Calculated properties

When the (001) facet of Fe4ScAs2 [P42/mnm] (9.3 Å slab) is calculated with PBEsol+DMFT, the long-time d-shell moment in the paramagnet (maximum over sites) is 2.104 μB and the largest equal-time local magnetic moment of any d shell is 2.483 μB.

We ran HSE06 hybrid DFT on Zn2Ta3N [P4132] (remark: doubtful: it includes the strain energy of another functional's geometry) and found that its E_form is -0.62 eV atom⁻¹.

When a (100) film of FePt2Ni8 (about 12 Å thick (on the ordered crystal's own axes), with Co for the outermost Pt) is calculated with AM05, the total magnetic moment per atom is 0.91 Bohr magnetons per atom.

When Ni3Pd [C2/m] is calculated with r2SCAN meta-GGA, the V/N is 11.9 Å^3/atom.

When the (001) facet of Au8Rh [I4/mmm] (6.1 Å slab) is calculated with HSE06 hybrid DFT, the calculated band-gap energy is 0.00 eV.

When PdFeYSi2 [I-4m2] is calculated with SevenNet-l3i5 (machine-learned potential), the bulk modulus K is 128 GPa.

We ran DFT-LDA on the (11-20) surface of Cs4KH5 [R-3m] (8.6 Å film) and found that its ionisation energy is 2.73 eV.

When a neutral In-on-Al antisite (site 4 of 5) in InAl5P2As4 [P1] (24-atom cell) is calculated with DD-RSH-CAM, the calculated largest gap near EF is 2.438 eV and the calculated HOMO-LUMO energy gap ΔEHL is 2.438 eV.

We ran HSE06 hybrid DFT on the (110) surface of Sr3NiAu [C2/m] (12.0 Å film) and found that its calculated band-gap energy is 0.00 eV.

When the (10-10) facet of CuPt2SrSi2 [P-3m1] (10.8 Å slab) is calculated with r2SCAN meta-GGA (remark: doubtful), the electronic density of states near the Fermi level (within about 0.2 eV) is 0.345 states/eV per atom.

When Ir_Hf in cubic trihafnium tetranitride [I-43d] (1 of 12 replaced) is calculated with PBE0-1/3 (remark: doubtful), the calculated largest gap near EF is 2.040 eV. In the lab, undoped Hf3N4 (I-43d) shows a band gap of 2.05 eV (soft X-ray absorption and emission spectroscopy).

When Ga_P (q = 0) (next to 4 In) in GaIn2P3 [Pmn21] (calculated in a cell of 24 atoms) is calculated with HSE12 (remark: doubtful: the moment doesn't fit the electron count, so bands are partly filled on this k-mesh), the calculated largest gap near EF is 0.221 eV, the calculated HOMO-LUMO energy gap ΔEHL is 0.000 eV, the total magnetic moment per cell is 1 μB and the maximum site-projected spin moment is 0.150 μB.

We ran r2SCAN meta-GGA on Co3SiGe2 [P-3m1] and found that its Poisson's ratio (Voigt–Reuss–Hill average) is 0.365, its polycrystalline P-wave velocity is 5.688 km/s, its transverse elastic wave velocity in the polycrystal is 2.622 km/s and its elastic Debye temperature θD is 388.2 K.

We ran vdW-DF on V_Cl (q = 0) (2-fold site) in AgKCl3 [C2/c] (30 atoms per supercell, pure elements as reference) (remark: doubtful: it includes the strain energy of another functional's geometry) and found that its E_form is 1.28 eV.

We ran r2SCAN meta-GGA on a neutral Pb interstitial in PbSn4Te5 [C2/m] (30-atom cell, from the pure elements) and found that its E_form is 1.92 eV.

When the (100) facet of AlCd2AgS4 [I-42m] (11.5 Å slab) is calculated with r2SCAN meta-GGA, the ionisation energy is 6.56 eV.

We ran HSE06 hybrid DFT on Sn_Sb in PbCs2SbH [P21/m] (1 of 8 replaced) and found that its cell length a is 7.654 Å, its unit-cell parameter b is 4.690 Å, its cell parameter along the c axis is 11.61 Å, its ⟨d⟩ from the doped site to its 2 NNs is 3.049 Å and its relative variation of the volume per atom is 0.508 %.

We ran HSEsol on the (100) facet of HfSc2Ge2 [P4/mbm] (10.7 Å slab) and found that its calculated band-gap energy is 0.00 eV.

When Ca_Sr in Ga4Ir2RuSr [R-3m] (1 of 4 replaced) is calculated with PBEsol+DMFT, the long-time d-shell moment in the paramagnet (maximum over sites) is 0.074 μB and the largest equal-time local magnetic moment of any d shell is 1.427 μB.

We ran optPBE-vdW on the (001) surface of W3GaAl3Ge2 [C2] (20.0 Å film) (remark: doubtful: it includes the strain energy of another functional's geometry) and found that its surface energy γ is 1.94 J m-2.

When the (100) facet of Zn5Au2Ir [I4/mmm] (6.0 Å slab) is calculated with HSE06 hybrid DFT (remark: doubtful: the cells may differ in a second way, such as a distortion that only some of them made, so their differences needn't come from the stated change), the WF is 4.49 eV.

When KGeF3 [P21/m] is calculated with DFT (PBEsol), the elastic Debye temperature θD is 202.8 K.

When Al3Cu2PtCo2 [Pmm2] is calculated with PET-OMat-S (machine-learned potential), the V/N is 12.6 Å^3/atom.

We ran GAM on Cu_i (q = 0) in Ra2NaO6At [Fm-3m] (30 atoms per supercell, pure elements as reference) (remark: doubtful: it includes the strain energy of another functional's geometry) and found that its E_form is 3.61 eV.